Crystal	Symmetry	Method	Volume [Å³ per atom]	measured
tetragonal Mn5LiGe2	#122	DFT (PBE)	12.1	-
Sr2CrTcO6	Cmc21	r2SCAN+U	12.5	-
rhombohedral Fe3LiO6	#146	r2SCAN meta-GGA	9.4	-
K2MoBr4	P4/mmm	r2SCAN+U	35.4	-
tetragonal YbRbBr3	#127	r2SCAN+rVV10	34.4	-
tetragonal MnNaAs	#129	r2SCANh	21.0	volume 20.87 Å³/atom (diffraction)
CsTi2Cl7	P21/m	r2SCAN+rVV10	26.1	CsTi2Cl7 (P2/c): volume 26.16 Å³/atom (diffraction)
BaPtSi	P-6m2	r2SCAN meta-GGA	25.6	-
tetragonal Co8Ta	#139	r2SCAN meta-GGA	11.4	-
orthorhombic FePO4 (ferric phosphate)	#21	r2SCAN meta-GGA	25.1	FePO4 (P3121): volume 13.66 Å³/atom (293 K, diffraction)
PdO2	Pnma	DFT (PBE)	11.4	-
tetragonal TiFeLiO4	#91	r2SCAN+U	10.3	-
orthorhombic AlPt2Zr2Sb	#31	r2SCAN+D3	20.6	-
monoclinic RuThFeO6	#11	r2SCAN+U	12.8	-
triclinic FeCoBi2O6	#1	r2SCAN+U	12.1	-
trigonal V2MnAg2BaO8	#147	r2SCAN+U	13.9	volume 13.95 Å³/atom (diffraction)
Th3P4-type Pa3As4	-	DFT (PBEsol)	21.6	-
orthorhombic GaPtRh	#62	r2SCAN meta-GGA	14.3	-
triclinic CrLi2O3	#2	r2SCAN+U	9.7	-
monoclinic CuLi4TeO6	#12	r2SCAN meta-GGA	9.2	-
rhombohedral Li3AlF6 (trilithium hexafluoroaluminate)	#146	HSE06 hybrid DFT	9.4	-
LiTcO4	Cmcm	DFT (PBE)	14.4	-
tetragonal IrLiSi	#129	r2SCAN meta-GGA	16.3	-
cubic TlAuHf	#216	r2SCAN meta-GGA	22.7	-
monoclinic ZrScRbO4	#11	r2SCAN+rVV10	16.8	-
Sm7Ag33In8	R3m	r2SCAN meta-GGA	20.3	-
K2VO2(AsO4)	P21	r2SCAN meta-GGA	18.0	-
triclinic V2B4O11	#1	r2SCAN+U	29.7	-
tetragonal Mn2MgAs2	#115	r2SCAN meta-GGA	21.7	-
BaSrCo2O5	P4/mmm	r2SCAN+U	13.2	-
tetragonal MnLaSiF	#129	r2SCAN meta-GGA	18.3	-
triclinic Au2PdI2Cl2	#2	r2SCAN+rVV10	27.5	-